DFT results

Formula	Symmetry	Functional	Cell volume per atom [Å³ per atom]	expt.
klockmannite copper(II) selenide	P6₃/mmc, hexagonal	r²SCAN-L	20.2	volume = 19.31 Å³/atom (diffraction)
Hf3Ge2	P4/mbm	B3LYP	19.4	-
BaEr2CuO5	Pnma	B3LYP	13.8	volume = 13.40 Å³/atom (diffraction)
Al₅Co₂	P6₃/mmc, hexagonal	vdW-DF2	14.4	volume = 13.67 Å³/atom (diffraction)
beta-lithium gallate	-	r²SCAN+D3	10.6	volume = 10.75 Å³/atom (diffraction)
LiYF4	I41/a	HSE	12.0	volume = 11.93 Å³/atom (diffraction)
β-magnesium molybdate	-	AM05	13.6	volume = 13.23 Å³/atom (293 K, diffraction)
B1 yttrium nitride	-	HSEsol	14.3	volume = 14.65 Å³/atom (diffraction)
rock-salt europium sulfide	-	B3LYP	27.7	volume = 26.58 Å³/atom (diffraction)
B1 manganese(II) oxide	-	r²SCAN+U	11.0	volume = 10.99 Å³/atom (diffraction)
lead chromate	P2₁/c, monoclinic	r²SCAN	14.7	volume = 14.67 Å³/atom (diffraction)
Ba₄NaSb₃O₁₂	Im3̄m, cubic	RPBE	15.3	volume = 14.18 Å³/atom (298 K, diffraction)